According to DFT-PBEsol, Mn3HgSe2Te2 (space group P3m1) (remark: not the ground state) has a density of states N(E) averaged over approximately E_F ± 0.2 eV of 0.359 states/eV per atom, a spin polarisation in the vicinity of the Fermi level of -69.57 % and a maximum spin magnetic moment on a single atom of 4.395 μ_B.
At the DFT-r2SCAN level, Cu2HgTiSSe3 (space group Cm) (remark: without LO-TO splitting) shows a highest phonon wavenumber at q = 0 (without LO–TO splitting) of 392 cm-1.
At the TASK level, Pt4Pd3Si (space group I4/mmm) (+2.25% shear strain between [110] and [001]) shows a calculated electronic band gap of 0.00 eV.
According to SCAN, CaMg2Pt2 (space group I4/mmm) has an average volume per atom of 20.1 Å³ per atom.
According to DFT-PBEsol, MgFe2O3 (space group C2/m) (under 4.5 GPa pressure) (remark: not the ground state) has a calculated electronic band gap of 0.00 eV.
At the DFT (LDA) level, MgIn2Te4 (space group P-42m) shows a directional harmonic mean hole mass ⟨1/m_h*⟩⁻¹ of 0.286 m₀.
According to PET-OMAD-S+D3(BJ) (machine-learned potential), CaZnSi2N4 (space group I-4) has a softest optical mode frequency at q = 0 (negative if unstable) of 171.3 cm-1, an orientation-averaged phonon thermal conductivity at 300 K of 11.52 W/mK, a basal-plane (⊥ c) lattice thermal conductivity at T = 300 K of 12.57 W/mK, a κ_ph ∥ c at 300 K of 9.409 W/mK and an orientation-averaged phonon thermal conductivity at 300 K for isotopically pure material of 11.74 W/mK.
At the DFT-PBEsol level, Sr2Au2GeSi (space group P4mm) shows a C33 of 62.33 GPa, a C44 of 27.54 GPa, an intraband plasma frequency ω_p (isotropic average) of 3.767 eV, an ab-plane unscreened plasma frequency of 4.358 eV, a Drude ħω_p (c-axis component) of 2.142 eV and an orientation-averaged ρλ product of 17.12 10⁻¹⁶ Ω m².
According to DFT-r2SCAN, BaPtBiO6 (space group P312) has a softest optical mode frequency at q = 0 (negative if unstable) of 88.98 cm-1.
According to HSEsol, AgInSn2 (space group P4/mmm) (remark: without LO-TO splitting) has a highest phonon wavenumber at q = 0 (without LO–TO splitting) of 111 cm-1.
At the vdW-DF level, HfTiNi6 (space group Cmmm) shows a density of states N(E) averaged over approximately E_F ± 0.2 eV of 0.830 states/eV per atom.
At the BEEF-vdW level, H2Hg2O3 (space group P-3m1) shows a softest optical mode frequency at q = 0 (negative if unstable) of -146.8 cm-1.
According to mBEEF, KLiBe2P2 (space group P-3m1) (remark: doubtful) has a directional harmonic mean hole mass ⟨1/m_h*⟩⁻¹ of 0.452 m₀.
Experimentally, Mo2N (I41/amd) has a volume of 11.76 Å³/atom (diffraction). According to OFR2, Mo2N (space group I41/amd) has an average volume per atom of 11.9 Å³ per atom.
According to rVV10, Se2I (space group C2/m) has a heat of formation of -0.13 eV per atom.
At the DFT-PBEsol level, half-Heusler TiCoAs (under 4 GPa pressure) (remark: without LO-TO splitting) shows a highest phonon wavenumber at q = 0 (without LO–TO splitting) of 304 cm-1.